DFT results

Sn$_5$SSe$_3$Te (space group R3m) was studied in DFT (PBEsol), where its V/N equals 26.6 Å^3/atom.
Experiment gives LaCoO3 (Pm-3m) a volume of 11.15 Å³/atom (diffraction). LaCoO3 (space group R-3c) was studied in vdW-DF, where its V/N equals 11.8 Å^3/atom.
Within HISS, Hf4AuZn (space group Cmmm) is found to have a V/N of 20.2 Å^3/atom.
La$_2$AuCuGe$_2$ (space group P-6m2) was studied in SOGGA, where its V/N equals 22.0 Å^3/atom.
TaAu$_3$ (space group Pmmm) was studied in DFT (r2SCAN), where its V/N equals 17.5 Å^3/atom.
Na$_3$TaSe$_4$ (space group I-42m) (at a pressure of 3 GPa) was studied in DFT (PBEsol), where its V/N equals 28.4 Å^3/atom.
Cd$_4$ZnSeTe$_4$ (space group R3m) was studied in Stillinger-Weber (force field), where its V/N equals 31.5 Å^3/atom.
As measured, unstrained SrCl2 (Fm-3m) has a volume of 28.23 Å³/atom (diffraction). Within DFT (PBEsol), fluorite-type SrCl$_2$ (-1.5% (001) biaxial strain) is found to have a V/N of 27.0 Å^3/atom.
W$_4$S$_5$Se$_3$ (space group Pm) was studied in BEEF-vdW (remark: doubtful: it relaxed to a cell whose proportions differ from the given one's by over 8%), where its V/N equals 21.6 Å^3/atom.
Measurements on CdS (F-43m) find a volume of 24.81 Å³/atom (diffraction). CdS (space group R3m) was studied in hybrid DFT (HSE06), where its V/N equals 25.5 Å^3/atom.
Within r²SCAN+D3(BJ)-ATM+SOC, Ta$_{10}$MoW (space group C2/m) is found to have a V/N of 17.5 Å^3/atom.
ScAlN$_2$ (space group P4/mmm) (at a pressure of 4 GPa) was studied in DFT (r2SCAN), where its V/N equals 9.9 Å^3/atom.
MgHf$_3$N$_4$ (space group Pm-3m) was studied in WC, where its V/N equals 11.2 Å^3/atom.
LuNbO$_4$ (space group P4/nbm) was studied in DFT (PBEsol), where its V/N equals 11.5 Å^3/atom.
Within SCAN+rVV10, Sc$_3$CoAl$_3$Ge$_2$ (space group P-62m) (+1.5% (10-10) biaxial strain) is found to have a V/N of 16.9 Å^3/atom.
PdCu4Sb (space group F-43m) (at 12 GPa) was studied in DFT (PBEsol), where its V/N equals 12.7 Å^3/atom.
Within hybrid DFT (HSE06), CsRb$_3$K$_2$As$_2$ (space group P3m1) (at a pressure of 3 GPa) is found to have a V/N of 35.7 Å^3/atom.
CaHgO$_2$ (space group R-3m) was studied in DFT (PBEsol), where its V/N equals 17.2 Å^3/atom.
Within DFT (PBEsol), CuAu$_2$Zn (space group I-4m2) is found to have a V/N of 14.8 Å^3/atom.
Within rVV10, CoTeI (space group Pmmn) (at 2 GPa) is found to have a V/N of 25.4 Å^3/atom.
Within r²SCAN+D3(BJ)-ATM, In$_4$NP$_3$ (space group R3m) is found to have a V/N of 22.9 Å^3/atom.
Measurements on TiTe (P63/mmc) find a volume of 20.34 Å³/atom (diffraction). TiTe (space group P-6m2) was studied in vdW-DF2, where its V/N equals 23.7 Å^3/atom.
Within DFT-LDA, Nb2CSi (space group Pmm2) is found to have a V/N of 13.9 Å^3/atom.
GaAl$_5$P$_6$ (space group P3m1) was studied in DFT (r2SCAN), where its V/N equals 20.5 Å^3/atom.
Within MACE-MPA-0 (machine-learned potential), Pt4Pd6LiZn (space group I4/mmm) is found to have a V/N of 14.9 Å^3/atom.
Within DFT-LDA, half-Heusler LuPtBi is found to have a V/N of 23.0 Å^3/atom.
Within HSE12s, Ta$_5$Pt (space group Cmmm) is found to have a V/N of 17.4 Å^3/atom.
NaLaHfO$_4$ (space group P4/nmm) was studied in DFT (PBEsol), where its V/N equals 14.7 Å^3/atom.
In the lab, unstrained PdTe (P63/mmc) shows a volume of 21.17 Å³/atom (diffraction). hexagonal PdTe (uniaxially strained by -0.75% along [0001]) was studied in DFT (PBEsol), where its V/N equals 21.0 Å^3/atom.
Within hybrid DFT (HSE06), Cd$_3$Zn$_3$SeTe$_5$ (space group P3m1) (at a pressure of 1.5 GPa) is found to have a V/N of 30.1 Å^3/atom.
Ca2NiPtGa (space group Imm2) (at 6 GPa) was studied in DFT (r2SCAN), where its V/N equals 18.8 Å^3/atom.
In experiments on unstrained Ti3Ir (Pm-3n), the volume is 15.71 Å³/atom (diffraction). A15 Ti$_3$Ir (+3.6% (001) biaxial strain) was studied in DFT (PBEsol), where its V/N equals 15.5 Å^3/atom.